We ran r²SCAN on GaAlAsSb [Pmm2] ((001) plane strained biaxially by -1.6%) and found that its lattice constant a is 4.118 Å, its b-axis length is 4.123 Å, its unit-cell parameter c is 6.000 Å, its ρ is 4.783 g cm⁻³, its ⟨dNN⟩ is 2.514 Å and its minimum first-shell distance around Sb is 2.606 Å. We ran r²SCAN on Heusler MnCo2Ge (uniaxial strain ε = +0.8% along [111]) and found that its lattice constant a is 5.694 Å, its ρ is 8.832 g cm⁻³, its ⟨dNN⟩ is 2.460 Å, its minimum first-shell distance around Mn is 2.461 Å, its largest Mn–ligand distance in the first coordination shell is 2.479 Å and its mean ε_trans is -0.175 %. In the lab, unstrained MnCo2Ge (Heusler, Fm-3m) shows a = 5.743 Å. When In2Al5P3As4 [R3m] is calculated with GGA-PBEsol, the lattice constant a is 4.030 Å, the unit-cell parameter c is 69.24 Å, the ρ is 3.873 g cm⁻³ and the ⟨dNN⟩ is 2.443 Å. When GaAl6BN8 [F-43m] (external pressure of 1.5 GPa) is calculated with r²SCAN, the lattice constant a is 8.591 Å, the ρ is 3.714 g cm⁻³, the ⟨dNN⟩ is 1.804 Å, the minimum first-shell distance around Ga is 1.899 Å, the largest Ga–ligand distance in the first coordination shell is 1.899 Å and the change in cell volume is -0.668 %. We ran r²SCAN+D3(BJ) on SeOF2 [Pca21] (at 2 GPa) and found that its lattice constant a is 5.333 Å, its b-axis length is 7.203 Å, its unit-cell parameter c is 5.954 Å, its ρ is 3.861 g cm⁻³, its ⟨dNN⟩ is 1.681 Å and its minimum first-shell distance around F is 1.731 Å. Experimentally, SeOF2 (Pca21) has a = 5.65, b = 7.46, c = 6.24 Å (diffraction, on the paper's own axes). We ran HSE on K2TlVSe4 [I-42m] (uniaxial strain ε = -2% along [001]) and found that its lattice constant a is 8.039 Å, its unit-cell parameter c is 7.641 Å, its ρ is 4.368 g cm⁻³, its ⟨dNN⟩ is 2.631 Å, its minimum first-shell distance around K is 3.310 Å and its largest K–ligand distance in the first coordination shell is 3.310 Å. When ceria (CeO2) [Fm-3m] ((111) plane strained biaxially by +1.5%) is calculated with r²SCAN, the lattice constant a is 5.459 Å, the ρ is 7.030 g cm⁻³, the ⟨dNN⟩ is 2.318 Å, the minimum first-shell distance around Ce is 2.318 Å, the largest Ce–ligand distance in the first coordination shell is 2.379 Å and the strain perpendicular to the (111) plane is -1.687 %. Experimentally, unstrained CeO2 (Fm-3m) has a density of 7.3 g/cm³ (approximate). Experimentally, unstrained CeO2 (fluorite, Fm-3m) has a = 5.412 Å (calcined powder before redox cycling, XRD). We ran r²SCAN on chalcopyrite MgGeAs2 (external pressure of 2 GPa) and found that its lattice constant a is 5.910 Å, its unit-cell parameter c is 10.95 Å, its ρ is 4.287 g cm⁻³, its ⟨dNN⟩ is 2.458 Å and its average of the 4 shortest interatomic distances from the Mg site is 2.585 Å. When Ga2Al3As5 [R3m] (external pressure of 4 GPa) is calculated with r²SCAN, the lattice constant a is 3.948 Å, the unit-cell parameter c is 48.34 Å, the ρ is 4.542 g cm⁻³, the ⟨dNN⟩ is 2.416 Å and the average of the 4 shortest interatomic distances from the As site is 2.418 Å. We ran r²SCAN on TaAs [I4_1md] and found that its lattice constant a is 3.438 Å, its unit-cell parameter c is 11.74 Å, its ρ is 12.24 g cm⁻³, its ⟨dNN⟩ is 2.611 Å, its minimum first-shell distance around Ta is 2.611 Å and its largest Ta–ligand distance in the first coordination shell is 2.618 Å. As measured, TaAs (I41md) has a = 3.435, c = 11.641 Å (body-centered tetragonal). We ran r²SCAN on Nb4B2SnTe [P-6m2] (uniaxial strain ε = -2.4% along [11-20]) and found that its lattice constant a is 3.408 Å, its unit-cell parameter c is 13.30 Å, its ρ is 8.055 g cm⁻³, its ⟨dNN⟩ is 2.427 Å, its minimum first-shell distance around B is 2.263 Å and its largest B–ligand distance in the first coordination shell is 2.295 Å. We ran r²SCAN on Ge3Si6C [Cm] (uniaxial strain ε = +1.5% along [001]) and found that its lattice constant a is 12.49 Å, its b-axis length is 3.748 Å, its unit-cell parameter c is 9.360 Å, its ρ is 3.484 g cm⁻³, its ⟨dNN⟩ is 2.226 Å and its minimum first-shell distance around C is 2.023 Å. We ran HSE on BaSn2O3 [Imma] and found that its lattice constant a is 6.223 Å, its b-axis length is 8.087 Å, its unit-cell parameter c is 10.31 Å, its ρ is 5.413 g cm⁻³ and its ⟨dNN⟩ is 2.179 Å. When MgCd2HgTe4 [P-42m] (at 1 GPa) is calculated with HSE, the lattice constant a is 6.480 Å, the unit-cell parameter c is 6.497 Å, the ρ is 5.845 g cm⁻³, the ⟨dNN⟩ is 2.792 Å, the minimum first-shell distance around Mg is 2.776 Å and the largest Mg–ligand distance in the first coordination shell is 2.776 Å. When K2YBiS4 [P2/m] (uniaxial strain ε = +2.25% along [100]) is calculated with HSE, the lattice constant a is 7.258 Å, the b-axis length is 4.055 Å, the unit-cell parameter c is 7.667 Å, the ρ is 3.896 g cm⁻³, the ⟨dNN⟩ is 2.894 Å and the minimum first-shell distance around Y is 2.774 Å. When N3SO2F [Cc] (external pressure of 1 GPa) is calculated with r²SCAN+D3(BJ) (remark: doubtful: two programs disagree under rVV10), the lattice constant a is 6.760 Å and the change in cell volume is -6.656 %. Experiment gives N3SO2F (Cc) a = 7.002, b = 13.512, c = 5.017 Å (150 K, X-ray diffraction, on the paper's own axes). When SiHF3 [Cmc2_1] is calculated with HSE06+D3, the lattice constant a is 5.871 Å, the b-axis length is 6.269 Å, the unit-cell parameter c is 8.516 Å, the ρ is 1.824 g cm⁻³, the ⟨dNN⟩ is 1.528 Å and the minimum first-shell distance around H is 1.451 Å. When ZnTiO3 [Cmc2_1] (uniaxial strain ε = +3% along [010]) is calculated with r²SCAN, the lattice constant a is 3.005 Å, the b-axis length is 14.12 Å, the unit-cell parameter c is 5.036 Å, the ρ is 5.013 g cm⁻³, the ⟨dNN⟩ is 1.900 Å and the mean ε_trans is -0.814 %. Experimentally, unstrained ZnTiO3 (R-3) has a density of 5.12 g/cm³ (298 K). When Ag2CuSiTe4 [I-42m] (uniaxial strain ε = +1% along [001]) is calculated with r²SCAN, the lattice constant a is 5.911 Å, the unit-cell parameter c is 13.16 Å, the ρ is 5.908 g cm⁻³, the ⟨dNN⟩ is 2.608 Å, the minimum first-shell distance around Si is 2.554 Å and the largest Si–ligand distance in the first coordination shell is 2.554 Å. We ran r²SCAN on TiSi3C4 [Amm2] (+0.75% uniaxial strain along [010]) and found that its lattice constant a is 3.132 Å, its b-axis length is 6.362 Å, its unit-cell parameter c is 8.886 Å, its ρ is 3.378 g cm⁻³, its ⟨dNN⟩ is 1.906 Å and its minimum first-shell distance around Si is 1.882 Å. When Pt5S3Se5Te2 [P3m1] is calculated with r²SCAN+D3(BJ), the lattice constant a is 3.731 Å, the unit-cell parameter c is 26.28 Å, the ρ is 9.024 g cm⁻³, the ⟨dNN⟩ is 2.504 Å, the minimum first-shell distance around Pt is 2.444 Å and the largest Pt–ligand distance in the first coordination shell is 2.622 Å. We ran r²SCAN on Mg2Cd2STe3 [Cm] (-2.4% biaxial strain in the (001) plane) and found that its lattice constant a is 14.50 Å, its b-axis length is 4.359 Å, its unit-cell parameter c is 7.916 Å, its ρ is 4.621 g cm⁻³, its ⟨dNN⟩ is 2.644 Å and its minimum first-shell distance around S is 2.516 Å. We ran r²SCAN on L10 IrMn (uniaxial strain ε = +1.5% along [001]) and found that its lattice constant a is 2.748 Å, its unit-cell parameter c is 3.636 Å, its ρ is 14.95 g cm⁻³, its ⟨dNN⟩ is 2.661 Å, its minimum first-shell distance around Mn is 2.661 Å and its largest Mn–ligand distance in the first coordination shell is 2.748 Å. In experiments on unstrained IrMn (P4/mmm), a = 2.726, c = 3.643 Å (diffraction). When Rb3WO3F3 [R3] is calculated with GGA-PBEsol, the lattice constant a is 6.441 Å, the unit-cell parameter c is 15.78 Å, the ρ is 4.791 g cm⁻³, the ⟨dNN⟩ is 2.176 Å and the mean bond length at the Rb site for 6-fold coordination is 2.844 Å. We ran r²SCAN on Rb2MnCl5Br [I4mm] and found that its lattice constant a is 7.103 Å, its unit-cell parameter c is 9.942 Å, its ρ is 3.198 g cm⁻³ and its ⟨dNN⟩ is 2.582 Å. We ran HSE on chalcopyrite CuInTe2 ((110) plane strained biaxially by -0.5%) and found that its lattice constant a is 6.246 Å, its unit-cell parameter c is 12.47 Å, its ρ is 5.921 g cm⁻³, its ⟨dNN⟩ is 2.654 Å, its minimum first-shell distance around Cu is 2.603 Å and its largest Cu–ligand distance in the first coordination shell is 2.607 Å. In experiments on unstrained CuInTe2 (I-42d), a = 6.179, c = 12.36 Å. In experiments on unstrained CuInTe2 (chalcopyrite, I-42d), the density is 6.1 g/cm³. When GaAl2As3 [Immm] is calculated with r²SCAN, the lattice constant a is 3.749 Å, the b-axis length is 5.267 Å, the unit-cell parameter c is 11.25 Å, the ρ is 5.208 g cm⁻³ and the ⟨dNN⟩ is 2.624 Å. When CdNiC2O6 [R-3] (+1% biaxial strain in the (0001) plane) is calculated with HSE, the lattice constant a is 4.807 Å, the unit-cell parameter c is 15.51 Å, the ρ is 4.673 g cm⁻³, the ⟨dNN⟩ is 1.466 Å, the minimum first-shell distance around C is 1.281 Å and the largest C–ligand distance in the first coordination shell is 1.281 Å. We ran HSE06+D3 on H2HgNCl [Pmma] (-0.5% uniaxial strain along [010]) and found that its lattice constant a is 6.794 Å, its b-axis length is 4.363 Å, its unit-cell parameter c is 5.089 Å, its ρ is 5.549 g cm⁻³, its ⟨dNN⟩ is 1.488 Å and its minimum first-shell distance around Hg is 2.086 Å. As measured, unstrained H2HgNCl (phase not stated) has a density of 5.38 g/cm³ (298 K). We ran r²SCAN+rVV10 on SnTe [R-3m] ((0001) plane strained biaxially by -0.75%) and found that its lattice constant a is 4.265 Å, its unit-cell parameter c is 25.39 Å, its ρ is 6.134 g cm⁻³, its ⟨dNN⟩ is 2.926 Å, its minimum first-shell distance around Sn is 2.926 Å and its largest Sn–ligand distance in the first coordination shell is 2.926 Å. When unstrained SnTe (cubic, Fm-3m) is measured, the density is 6.445 g/cm³ (298 K). When HgTe [F-43m] is calculated with r²SCAN, the lattice constant a is 6.573 Å, the ρ is 7.675 g cm⁻³, the ⟨dNN⟩ is 2.846 Å, the minimum first-shell distance around Te is 2.846 Å and the largest Te–ligand distance in the first coordination shell is 2.846 Å. Measurements on it find a = 6.453 Å and a density of 8.079 g/cm³ (single crystal, 290 K). We ran r²SCAN on NbPd2Al [P4/mmm] (external pressure of 6 GPa) and found that its lattice constant a is 2.834 Å, its unit-cell parameter c is 7.289 Å, its ρ is 9.434 g cm⁻³, its ⟨dNN⟩ is 2.628 Å, its minimum first-shell distance around Al is 2.559 Å and its largest Al–ligand distance in the first coordination shell is 2.834 Å.